Calculated properties

[r²SCAN] trigonal CrHf3V8 (space group P3m1): cell volume per atom = 16 Å3/atom
[r²SCAN] LaAl7V6O18 (space group R-3), (4-3-11) surface (remark: may be polar): surface energy γ = 1.4 J/m²
[r²SCAN] orthorhombic AlBe2Ge2N5 (space group C222_1): enthalpy of formation = -0.9 eV atom⁻¹
[r²SCAN+U] VO2 (space group I41/amd): shear modulus of elasticity = 66 GPa, elastic modulus = 174 GPa
[r²SCAN] hexagonal FeGe: enthalpy of formation = 0.0 eV atom⁻¹
[r²SCAN] rhombohedral Ca3LiO6Os (space group R-3c): highest magnetic moment on any atom = 1.31 μB, μ_0M_s = 0.00 T, energy of the lowest non-ferromagnetic order relative to the ferromagnetic state = -50 meV per magnetic atom; vs expt.: ordered moment 2.2 μB (for Os, neutron powder diffraction)
[r²SCAN+rVV10] CuAu-ordered In0.5Al0.5As (space group P-4m2): bulk elastic modulus = 69 GPa
[r²SCAN+rVV10] Rb2Cr2Se2S (space group C2/m): enthalpy of formation = -0.9 eV atom⁻¹
[r²SCAN] tetragonal Fe4Re (space group I4/mmm): cell volume per atom = 12 Å3/atom
[r²SCAN+rVV10] cubic As3Co2Ta (space group Pn-3m): cell volume per atom = 15 Å3/atom
[r²SCAN] cubic SnTi3 (space group Pm-3n): cell volume per atom = 18 Å3/atom
[r²SCAN] orthorhombic CoLa2N3 (space group Immm): crystal density = 7.10 g/cc, ΔE vs. competing phases = -30 meV atom⁻¹, cohesive energy of the solid = 5.56 eV atom⁻¹, Fermi-level density of states = 0.25 per eV per atom
[r²SCAN] cubic Be3Se4Zn (space group P-43m): crystal density = 4.57 g/cc, ΔE vs. competing phases = 25 meV atom⁻¹, cohesive energy of the solid = 3.76 eV atom⁻¹
[r²SCAN+rVV10] trigonal InO6SbZr (space group P321): crystal density = 6.46 g/cc, cohesive energy of the solid = 5.56 eV atom⁻¹
[PBEsol] (510) orthorhombic MoNi3Ti4 surface (space group Cmcm): surface energy γ = 2.2 J/m²
[r²SCAN+rVV10] monoclinic IrO5Ta (space group P2/c): crystal density = 9.65 g/cc, ΔE vs. competing phases = 60 meV atom⁻¹, cohesive energy of the solid = 6.25 eV atom⁻¹, Fermi-level density of states = 0.19 per eV per atom